Simulation summary

1. B$_4$Co$_3$Fe (space group No. 31): r2SCAN modulus of rigidity 148 GPa, elastic modulus (E) 380 GPa
2. Ag2Sc3AsTe4 (space group R-3m): r2SCAN+rVV10 modulus of rigidity 18 GPa, elastic modulus (E) 49 GPa
3. In$_3$Nd$_2$O$_9$Y (space group No. 185): r2SCAN+rVV10 modulus of rigidity 61 GPa, elastic modulus (E) 161 GPa
4. Ta5Nb4Ni28 (space group C2/m): r2SCAN modulus of rigidity 98 GPa, elastic modulus (E) 258 GPa
5. As$_8$Ba$_{11}$SiSn (space group No. 45): r2SCAN+rVV10 modulus of rigidity 16 GPa, elastic modulus (E) 40 GPa
6. N$_7$Sc$_6$Zr (space group No. 12): r2SCAN modulus of rigidity 173 GPa, elastic modulus (E) 411 GPa
7. Mg$_6$Pd$_3$Sn (space group No. 65): r2SCAN modulus of rigidity 29 GPa, elastic modulus (E) 77 GPa
8. Mg$_2$MnO$_8$Ti$_3$ (space group No. 160): r2SCAN modulus of rigidity 68 GPa, elastic modulus (E) 180 GPa
9. CoCuNi$_6$ (space group No. 225): r2SCAN modulus of rigidity 88 GPa, elastic modulus (E) 232 GPa
10. MgO$_8$Sb$_2$Ti (space group No. 35): r2SCAN modulus of rigidity 106 GPa, elastic modulus (E) 268 GPa
11. OZr$_2$ (space group No. 58): r2SCAN modulus of rigidity 102 GPa, elastic modulus (E) 254 GPa
12. NiO$_4$Sr$_3$ (space group No. 47): r2SCAN+U modulus of rigidity 68 GPa, elastic modulus (E) 168 GPa
13. LiV2O4 (space group Fd-3m): r2SCAN modulus of rigidity 68 GPa, elastic modulus (E) 178 GPa
14. Au$_3$Mg$_4$Pd (space group No. 229): r2SCAN modulus of rigidity 37 GPa, elastic modulus (E) 97 GPa
15. Ir$_2$Ru$_2$Sb$_{12}$Yb (space group No. 12): r2SCAN modulus of rigidity 64 GPa, elastic modulus (E) 160 GPa
16. B1 indium phosphide: r2SCAN modulus of rigidity 43 GPa, elastic modulus (E) 109 GPa [experiment: InP (F-43m): shear modulus = 34.3 GPa (isotropic average of measured elastic constants), Young's modulus = 89 GPa]
17. Ba3LaAlGeO8 (space group P21/m): r2SCAN modulus of rigidity 27 GPa, elastic modulus (E) 74 GPa
18. O$_6$PbSrTi$_2$ (space group No. 107): r2SCAN+rVV10 modulus of rigidity 76 GPa, elastic modulus (E) 192 GPa
19. C$_2$MoSc (space group No. 166): r2SCAN modulus of rigidity 149 GPa, elastic modulus (E) 373 GPa
20. B$_4$Se$_3$Zn (space group No. 215): r2SCAN modulus of rigidity 82 GPa, elastic modulus (E) 186 GPa
21. As$_2$Hg (space group No. 33): r2SCAN modulus of rigidity 21 GPa, elastic modulus (E) 54 GPa
22. CMgN$_3$Sc (space group No. 160): r2SCAN modulus of rigidity 39 GPa, elastic modulus (E) 107 GPa
23. C$_3$CsN$_3$Ru (space group No. 100): r2SCAN+rVV10 modulus of rigidity 30 GPa, elastic modulus (E) 81 GPa
24. CoO$_4$Ta (space group No. 14): r2SCAN+rVV10 modulus of rigidity 120 GPa, elastic modulus (E) 308 GPa
25. Ga$_2$LaNi (space group No. 12): r2SCAN modulus of rigidity 48 GPa, elastic modulus (E) 121 GPa
26. B$_8$CoCr (space group No. 10): r2SCAN modulus of rigidity 218 GPa, elastic modulus (E) 513 GPa
27. AsCdK (space group No. 194): r2SCAN+rVV10 modulus of rigidity 21 GPa, elastic modulus (E) 52 GPa
28. Be$_2$GaLiSe$_4$ (space group No. 121): r2SCAN+rVV10 modulus of rigidity 34 GPa, elastic modulus (E) 87 GPa
29. BaGa$_2$Zn$_2$ (space group No. 139): PBEsol modulus of rigidity 35 GPa, elastic modulus (E) 88 GPa
30. TiVRe2 (space group Fm-3m): PBEsol modulus of rigidity 124 GPa, elastic modulus (E) 324 GPa
31. Al$_7$CuGeSc$_3$ (space group No. 47): r2SCAN modulus of rigidity 75 GPa, elastic modulus (E) 178 GPa
32. AlGaTe$_5$ (space group No. 82): r2SCAN+rVV10 modulus of rigidity 21 GPa, elastic modulus (E) 48 GPa